SrNiSb2O6 [No. 146]
functional: PBEsol+SOC
net magnetic moment μ: 0.20 μ_B/atom

NiO [Fm-3m]
functional: HSE06 hybrid DFT
remark: doubtful
net magnetic moment μ: 1.00 μ_B/atom

YCu2O4 [I41/a], +1.5% biaxial strain in the (001) plane
functional: r2SCAN meta-GGA
net magnetic moment μ: 0.14 μ_B/atom

MgMnZn2N [P4/mmm], on the lattice of MgMnNi2N
functional: OFR2
net magnetic moment μ: 0.47 μ_B/atom

PtCo4Ni3 [No. 25], (010) plane strained biaxially by +2%, remaining dimensions unchanged
functional: HSE06 hybrid DFT
remark: doubtful: the cells may be in different spin or electronic states, so their differences needn't come from the stated change
net magnetic moment μ: 1.33 μ_B/atom

ReTe2Cl12 [No. 2], +2.4% [001] uniaxial strain
functional: r2SCAN+rVV10
net magnetic moment μ: 0.20 μ_B/atom

FeCo3Pt [No. 11], at p = 12 GPa
functional: DFT (PBEsol)
net magnetic moment μ: 1.53 μ_B/atom

TiFe5 [No. 216]
functional: HSE06 hybrid DFT
remark: doubtful
net magnetic moment μ: 2.03 μ_B/atom

CsCrS2 [Immm], spins alternating (001) planes
functional: DFT (PBEsol)
net magnetic moment μ: 0.00 μ_B/atom

CrCo2Te4 [No. 12], with the lattice vectors of CrRh2Te4
functional: r2SCAN meta-GGA
net magnetic moment μ: 0.62 μ_B/atom

YTiF6 [Fm-3m], +1% biaxial strain in the (110) plane
functional: r2SCAN-L
net magnetic moment μ: 0.12 μ_B/atom

L10 PdFe [No. 123]
functional: LDA+SOC
remark: not the ground state
net magnetic moment μ: 0.00 μ_B/atom
measured: Fe0.5Pd0.5 (alloy, Fm-3m): saturation moment per atom 1.586 μB

CuCrO4 [Cmcm], +0.8% uniaxial strain along [100]
functional: DFT (PBEsol)
net magnetic moment μ: 0.17 μ_B/atom

TiFeO3 [R-3m], on the lattice of TiRuO3
functional: DFT (PBEsol)
remark: doubtful
net magnetic moment μ: 0.31 μ_B/atom

C14H20CuF12N2O2 [No. 13]
functional: r2SCAN+D4
net magnetic moment μ: 0.02 μ_B/atom

USb [Fm-3m]
functional: r2SCAN meta-GGA
net magnetic moment μ: 1.46 μ_B/atom

triple perovskite Ba3NiNb2O9, -2.25% strain along the [11-20] axis, no transverse cell relaxation
functional: r2SCAN meta-GGA
net magnetic moment μ: 0.13 μ_B/atom
measured: unstrained Ba3NiNb2O9 (P-3m1): saturation moment per atom 0.1467 μB (polycrystal, in a saturating field, 1.4 K, high-field DC magnetization)

CrCu2ZnN [No. 123], (001)-plane biaxial strain: -3%
functional: DFT (PBEsol)
net magnetic moment μ: 0.24 μ_B/atom

ScFeC2 [No. 38], (001)-plane biaxial strain: -0.8%
functional: r2SCAN meta-GGA
net magnetic moment μ: 0.40 μ_B/atom

C8H20AsLiO4 [No. 15], at p = 6 GPa
functional: rVV10
net magnetic moment μ: 0.06 μ_B/atom

RbCo3O6 [No. 12]
functional: MS-B86bl
net magnetic moment μ: 0.20 μ_B/atom

CoNi2Ag3Pt6 [No. 6]
functional: HSE06 hybrid DFT
net magnetic moment μ: 0.53 μ_B/atom

Fe7Pd [No. 139]
functional: DFT-LDA
net magnetic moment μ: 2.01 μ_B/atom

TaNi5 [No. 123]
functional: DFT (PBEsol)
net magnetic moment μ: 0.15 μ_B/atom